Calculated properties

aluminum orthoarsenate (AlAsO4) (C222_1), lattice fixed to that of GaAsO4 / GGA-PBEsol / bulk modulus: 14 GPa [observed: unstrained AlAsO4 (trigonal, P3121): bulk modulus 36 GPa]
BaSr2RuSb2O6 (P3m1) / r²SCAN / volume: 16.0 Å³/atom
LaLu2TaO7 (Cmcm), ε_biax = +1.5% in the (001) plane, all other strains zero / GGA-PBEsol / calculated smallest direct gap: 3.600 eV
InSc4N5 (I4/m), (001) biaxial strain, ε = -1.5% / PBE0 / calculated band gap: 2.66 eV
Sc2Ti2BiSb (Cmmm) / r²SCAN / density: 6.642 g/cm³ / mean distance to the nearest neighbour: 2.893 Å / lattice constant a: 5.765 Å / lattice constant b: 15.54 Å / lattice constant c: 5.765 Å
wurtzite magnesium telluride (P6_3mc), uniaxial strain ε = -4.5% along [11-20] / HSE06+BSE / refractive index at 589 nm with excitons: 2.779
Na5HF4 (C2/m) / GGA-PBEsol (remark: doubtful) / hole mass (harmonic mean over directions): 2.982 m_e
α-selenious anhydride / M11-L / onset of strong absorption (10 per μm): 4.636 eV / reflectance at 589 nm: 12.29 % / refractive index at 589 nm: 2.079 / extinction coefficient at 589 nm: 0.000 / refractive index at 193 nm: 1.959 / extinction coefficient at 193 nm: 1.220 [observed: refractive index 1.76 (at 589 nm)]
Rh7Li (Fm-3m) / HSE / volume: 13.2 Å³/atom
K2TiN2 (P-3m1), (0001) biaxial strain, ε = -2.4% / rev-vdW-DF2 / volume: 17.4 Å³/atom
layered lithium niobite, uniaxial strain ε = -1.2% along [11-20] / r²SCAN / calculated smallest direct gap: 1.754 eV
CaMnF6 (C2/m) / PET-OMat-S+D3(BJ) (machine-learned potential) / bulk modulus: 19 GPa
TiCoCuNi (F-43m) / HSE (remark: doubtful: a missing or small moment may come from starting with too little spin, or none) / volume: 11.9 Å³/atom
rutile VO2 (P42/mnm), +0.75% shear strain between [110] and [001] / mBEEF / magnetic moment: 0.33 μB/atom
Pb3Cd2S5 (C2/m) / N12 / calculated smallest direct gap: 1.485 eV
RbBrCl2 (R-3m), (0001) biaxial strain, ε = -1% / G0W0+BSE / binding energy of the lowest direct exciton: 2.644 eV / energy of the lowest bright exciton: 4.348 eV
MgNi2Te3 (P6322), +0.8% biaxial strain in the (0001) plane / PET-OMat-S (machine-learned potential) / volume: 21.2 Å³/atom
V2MoO8 (Cmm2), uniaxial strain ε = -0.75% along [100] / TASK / electron effective mass: 1.08 m_e
SrPdFeAs2 (F222), +1.6% uniaxial strain along [001] / DFT-LDA / density of states within about 0.4 eV of the Fermi level: 0.624 states/eV per atom / largest spin moment on one atom: 2.075 μB
Mn4Co2GaSi (P-4m2), (001) biaxial strain, ε = +1.2% / PET-OMat-S (machine-learned potential) / volume: 11.6 Å³/atom
hexagonal gallium monosulfide, uniaxially strained by +1.5% along [11-20], zero transverse strain / HSE06+D3 / calculated smallest direct gap: 2.630 eV / hole mass (harmonic mean over directions): 0.551 m_e / energy relative to the unstrained cell: 1.697 meV/atom / uniaxial stress, positive in tension: 1.791 GPa [observed: unstrained GaS (P63/mmc): smallest direct gap 3.05 eV]
Fe4Ti3Si (Im-3m) / mBEEF / volume: 11.9 Å³/atom
VFe4AlSi2 (R-3m), R-3m ordering, 50% unlike pairs / MACE-MPA-0 (machine-learned potential) / formation energy: -0.48 eV/atom
Sr3V2Se7 (I4/mmm) / r²SCAN / density of states within about 0.4 eV of the Fermi level: 0.560 states/eV per atom / spin polarisation near the Fermi level: 69.83 % / largest spin moment on one atom: 1.474 μB
Sr3Al2Cd4 (C2/m), on the lattice of Sr3Al2Sn4 / r²SCAN / density of states within about 0.2 eV of the Fermi level: 0.482 states/eV per atom
Fe4CoIn2 (R-3m) / GGA-PBEsol / volume: 13.4 Å³/atom
GdCoGe3 (I4mm) / HSE / calculated band gap: 0.00 eV
CaIn2O4 (I4/mmm) / DSH / calculated smallest direct gap: 2.993 eV [observed: CaIn2O4 (orthorhombic, Pnma): band gap 3.88 eV (powder, diffuse reflectance)]
Ta3Rh5 (Cmmm), ε_biax = +2.4% in the (010) plane, all other strains zero / r²SCAN / mean distance to the nearest neighbour: 2.718 Å / shortest distance from Ta to its first shell of neighbours: 2.677 Å / longest distance from Ta to its first shell of neighbours: 3.081 Å
wurtzite InAs (P63mc), +3% uniaxial strain along [0001], other dimensions held / DFT-LDA / calculated band gap: 0.00 eV [observed: InAs (wurtzite, P63mc): band gap 0.44 eV (nanostructure, 300 K, polarized photocurrent spectroscopy)]
CoNiCu (P3m1) / r²SCAN-L / magnetic moment: 0.74 μB/atom
PtPd6Au (P4/mmm) / PET-OMat-S (machine-learned potential) / bulk modulus: 169 GPa